NaSnP (space group P63mc, hexagonal) by RPBE → average volume per atom 27.6 Å³ per atom
anti-Ruddlesden-Popper Ca4Sb2O (space group I4/mmm, tetragonal), -3% equibiaxial strain in (001) by PBEsol → average volume per atom 23.9 Å³ per atom [measured: unstrained Ca4Sb2O (I4/mmm): volume = 25.53 Å³/atom (diffraction)]
Ge7SiC8 (space group P3m1) by optB88-vdW → heat of formation 0.68 eV per atom
sodium iron trifluoride (space group Cmcm, orthorhombic), ferromagnetic (001) sheets with alternating magnetization by PBE0 → magnetic moment 0.00 μB/atom
B2 nickel monoaluminide (space group Pm-3m, cubic) by SevenNet-l3i5 (machine-learned potential) → average volume per atom 12.0 Å³ per atom [measured: volume = 11.96 Å³/atom (diffraction)]
ScGa5N6 (space group P3m1, trigonal) by HSE06 → calculated E_gap 3.53 eV
zirconium nitride (space group P63/mmc, hexagonal), [0001] axis strained uniaxially by -0.5% by LDA+SOC → calculated E_gap 0.00 eV [measured: unstrained ZrN (Fm-3m): band gap = 0 eV (a metal, no gap)]
Cd2SeSO8 (space group Amm2, orthorhombic), -1.6% equibiaxial strain in (001) by PBE+D3(BJ) → effective mass of electrons 0.41 mₑ
FeB4 (space group Pnnm) by PBE → electronic DOS in a window of about ±0.2 eV centered on the Fermi energy 0.340 states/eV per atom
GaAl2N3 (space group Cm, monoclinic), Cm-ordered, unlike-pair fraction 44% by PET-MAD-S 1.6 (machine-learned potential) → relative energy vs. the Cm ordering with 50% heteroatomic pairs 1.108 meV atom⁻¹
Hf2ZrC3 (space group Cmmm, orthorhombic) by PBEsol → electronic DOS in a window of about ±0.4 eV centered on the Fermi energy 0.143 states/eV per atom
ordered PbS0.25Se0.25Te0.5 (space group C2/m, monoclinic), [100] axis strained uniaxially by +1.5% by WC → calculated E_gap 0.22 eV